Computed values

In the lab, Ir3La (R-3m) shows a = 5.32, c = 26.34 Å (rhombohedral PuNi3 type, hexagonal setting, diffraction). LAK predicts that rhombohedral Ir3La (#166) has an a-axis length of 5.457 angstrom and a lattice parameter c of 26.802 angstrom. Measurements on WMgO4 (P2/c) find a = 4.689, b = 5.675, c = 4.928 Å (wolframite, powder x-ray diffraction, on the paper's own axes). HSE06 gives wolframite-type WMgO4 (#13) an a-axis length of 4.693 angstrom, a unit cell dimension b of 5.683 angstrom, a lattice parameter c of 4.917 angstrom and a unit-cell angle β of 90.68 deg. Experiment gives YB4 (P4/mbm) a = 7.09, c = 4.01 Å (tetragonal D1e). r2SCAN gives tetragonal YB4 (#127) an a-axis length of 7.102 angstrom and a lattice parameter c of 4.016 angstrom. Experimentally, HfAl3 (I4/mmm) has a = 3.99, c = 17.15 Å (X-ray diffraction). LAK predicts that D023 HfAl3 (I4/mmm) has an a-axis length of 3.997 angstrom and a lattice parameter c of 17.157 angstrom.